Calculated properties

Calculations on Co substituting for P in Zn2PN3 [Cmc21] (1 in 6) with optPBE-vdW yield a calculated E_gap (HOMO-LUMO) of 0.399 eV.
Calculations on a neutral O vacancy (site 2 of 4) in Ag3AsO4 [P-1] (32-atom cell) with HSE06 hybrid DFT yield a calculated largest spacing between adjacent energy levels near the Fermi level of 1.943 eV and a calculated E_gap (HOMO-LUMO) of 1.943 eV. When undoped Ag3AsO4 (P-43n) is measured, the band gap is 1.55 eV (powder, diffuse reflectance).
Calculations on V5Al3 [I-4m2] with r2SCAN meta-GGA yield a calculated band-gap energy of 0.00 eV.
Calculations on a neutral missing Zr atom (12-fold site) in Zr3Ni2Si4 [C2/m] (27-atom host supercell) with HSE06 hybrid DFT yield a DOS near EF (about ±0.4 eV) of 0.351 states/eV per atom.